{"formula": "HfNb4N5", "sg": "Immm", "case": "at 15 GPa", "xc": "r2SCAN+rVV10", "DOS within ~0.2 eV of EF [states/eV per atom]": 0.322}
{"formula": "SnSSe", "sg": "C2/m", "case": "+2% uniaxial strain along [010], other dimensions held", "experimental value": "SnSSe (alloy, P-3m1): band gap = 1.59 eV (nanostructure, diffuse reflectance)", "xc": "LDA", "calculated band gap [eV]": 0.43}
{"formula": "monoclinic ordered Si2.5Ge0.5N4", "sg": "Cc, no. 9", "xc": "PBE+D3(BJ)", "average electron effective mass [m0]": 0.57}
{"formula": "PbSnO2", "case": "two-dimensional (2D) nanosheet", "xc": "revPBE", "remark": "doubtful", "electron affinity (EA) [eV]": 3.04}
{"formula": "tetragonal KLaRuO4", "sg": "I4mm, no. 107", "xc": "SevenNet-0 (machine-learned potential)", "V/N [Å³/atom]": 14.2}
{"formula": "trigonal YScInN3", "sg": "P3m1, no. 156", "xc": "vdW-DF2", "average electron effective mass [m0]": 0.52}
{"formula": "monoclinic ordered In0.5GaAl0.5Se3", "sg": "Cm, no. 8", "xc": "HSE06@PBE", "calculated minimum vertical band gap [eV]": 1.328}
{"formula": "trigonal ordered NbWSe3.5Te0.5", "sg": "P3m1, no. 156", "xc": "LDA", "DOS within ~0.4 eV of EF [states/eV per atom]": 0.408}
{"formula": "NbReS4", "case": "two-dimensional (2D) nanosheet", "xc": "PBE", "ionization potential [eV]": 5.73}
{"formula": "cubic Cu3Mg3P4", "sg": "P-43m, no. 215", "xc": "PET-OMAD-S (machine-learned potential)", "V/N [Å³/atom]": 17.4}
{"formula": "Au4PbSnP4", "sg": "Amm2", "xc": "r2SCAN+SOC", "N(EF) [states/eV per atom]": 0.316}
{"formula": "trigonal MgCoO2", "sg": "P3m1, no. 156", "xc": "vdW-DF-C09", "calculated band gap [eV]": 0.00}
{"formula": "V2WMoS8", "sg": "P-6m2", "case": "-1.5% biaxial strain in the (0001) plane", "xc": "RPBE", "DOS within ~0.4 eV of EF [states/eV per atom]": 0.287, "spin polarisation near the Fermi level [%]": -16.11, "largest local magnetic moment (spin contribution) [Bohr magnetons]": 0.668}
{"formula": "monoclinic Li4CuFeO4", "sg": "P2/m, no. 10", "xc": "revPBE", "magnetization M [Bohr magnetons per atom]": 0.22}
{"formula": "hexagonal ordered InSe0.5S0.5", "sg": "P-6m2, no. 187", "xc": "GW (G₀W₀@PBE)", "calculated minimum vertical band gap [eV]": 1.102}
{"formula": "monoclinic Al6Se7", "sg": "P21/m, no. 11", "xc": "PET-OMat-S (machine-learned potential)", "formation energy from the elements [eV/atom]": -0.63}
{"formula": "trigonal ordered MoS1.5Te0.5", "sg": "P3m1, no. 156", "xc": "GLLB-SC", "average electron effective mass [m0]": 0.57}
{"formula": "orthorhombic ordered MgSn0.5Si0.5N2", "sg": "Aem2, no. 39", "xc": "LDA", "remark": "doubtful: the cell isn't fully relaxed", "formation energy from the elements [eV/atom]": -0.98}
{"formula": "Sr2SiMnO6", "sg": "P-3m1", "xc": "CHGNet 0.3.0 (machine-learned potential)", "remark": "not the ground state", "lowest optical-branch frequency at the BZ center (negative for an imaginary mode) [cm^-1]": -75.57}
{"formula": "tetragonal hafnium germanate (HfGeO4)", "sg": "P-4m2, no. 115", "xc": "rSCAN", "average electron effective mass [m0]": 0.27}
{"formula": "rhombohedral PdAu", "sg": "R-3m, no. 166", "xc": "r²SCAN", "DOS within ~0.2 eV of EF [states/eV per atom]": 0.570, "mean Fermi velocity ⟨vF⟩ [10⁵ m/s]": 5.582}
{"formula": "Zn4SeTe3", "sg": "R3m", "xc": "PBE", "calculated minimum vertical band gap [eV]": 0.604}
{"formula": "In3AlN4", "sg": "Pm", "case": "+2% uniaxial strain along [100]", "xc": "LDA", "remark": "doubtful: the gap is so narrow that the bands may be inverted", "orientationally averaged effective hole mass (harmonic average) [m0]": 0.136}
{"formula": "TaTiAl2", "sg": "I4/mmm", "xc": "PET-OMat-S (machine-learned potential)", "elastic stiffness c44 [GPa]": 125.0, "ν_VRH": 0.278}
{"formula": "rhombohedral CdInAlO4", "sg": "R3m, no. 160", "case": "-1% [11-20] uniaxial strain", "xc": "PBEsol", "remark": "doubtful: the differences between the cells may be largely numerical noise or rounding", "orientationally averaged effective hole mass (harmonic average) [m0]": 2.542}
{"formula": "beta-strontium disilicide", "sg": "I41/amd, no. 141", "case": "(001)-plane biaxial strain: +0.75%", "xc": "PBEsol", "strain perpendicular to the (001) plane [%]": -0.269}
{"formula": "rhombohedral Eu5ZrSn4O15", "sg": "R-3m, no. 166", "xc": "PBE+U", "lattice parameter a [Å]": 5.828, "lattice parameter c [Å]": 35.70}
{"formula": "cubic CsRbO", "sg": "F-43m, no. 216", "case": "-1.5% (001) biaxial strain, out-of-plane dimension fixed", "xc": "HSE06@PBE", "calculated band gap [eV]": 3.18}
{"formula": "rhombohedral PbFe2HfO6", "sg": "R32, no. 155", "xc": "PBEsol", "DOS within ~0.2 eV of EF [states/eV per atom]": 0.454, "spin polarisation near the Fermi level [%]": -78.12, "largest local magnetic moment (spin contribution) [Bohr magnetons]": 2.611}
{"formula": "orthorhombic TaMoN2", "sg": "Pmm2, no. 25", "xc": "PBE", "V/N [Å³/atom]": 10.6}
{"formula": "tetragonal Ag6InPb", "sg": "P4/mmm, no. 123", "xc": "PBEsol", "V/N [Å³/atom]": 18.5}
{"formula": "BaCaTi2O6", "sg": "Pm", "case": "at 12 GPa", "xc": "PBEsol", "average electron effective mass [m0]": 0.53}